Simulation summary

In the lab, IrGa (Pm-3m) shows a formation enthalpy of -86.6 kJ/mol, or -0.4488 eV/atom (298 K, direct synthesis calorimetry). r2SCAN meta-GGA predicts that IrGa in C2/m, No. 12 has a formation energy of -0.44 eV per atom.

r2SCAN+rVV10 predicts that InBrF<sub>2</sub> in Cc, No. 9 has a formation energy of -2.14 eV per atom.

r2SCAN+rVV10 gives Nb<sub>3</sub>Ge<sub>5</sub>As in C2, No. 5 a formation energy of -0.37 eV per atom.

r2SCAN+U gives triclinic AlTiO3 in P-1, triclinic a formation energy of -3.24 eV per atom.

r2SCAN meta-GGA gives Sc<sub>2</sub>Ti<sub>3</sub>Si<sub>4</sub> in P4<sub>1</sub>2<sub>1</sub>2, No. 92 a formation energy of -0.87 eV per atom.

r2SCAN+rVV10 gives La2BeO4 in P-6m2 a formation energy of -3.26 eV per atom.

r2SCAN+rVV10 predicts that kesterite Cu<sub>2</sub>ZnSiTe<sub>4</sub> has a formation energy of -0.21 eV per atom.

r2SCAN+rVV10 predicts that Mg<sub>2</sub>RhAgSb<sub>2</sub> in P-42m, No. 111 has a formation energy of -0.37 eV per atom.

r2SCAN meta-GGA gives La<sub>2</sub>BC in P4<sub>2</sub>/m, No. 84 a formation energy of -0.35 eV per atom.

r2SCAN meta-GGA gives Ba<sub>23</sub>Pt<sub>11</sub>Au<sub>2</sub>O<sub>36</sub> in Pm, No. 6 a formation energy of -2.07 eV per atom.

r2SCAN+rVV10 predicts that Sr<sub>2</sub>Ni<sub>2</sub>ScO<sub>4</sub>Cl<sub>2</sub>F in Cmcm, No. 63 has a formation energy of -2.75 eV per atom.

r2SCAN meta-GGA gives AcAs in P6<sub>3</sub>/mmc, No. 194 a formation energy of -1.59 eV per atom.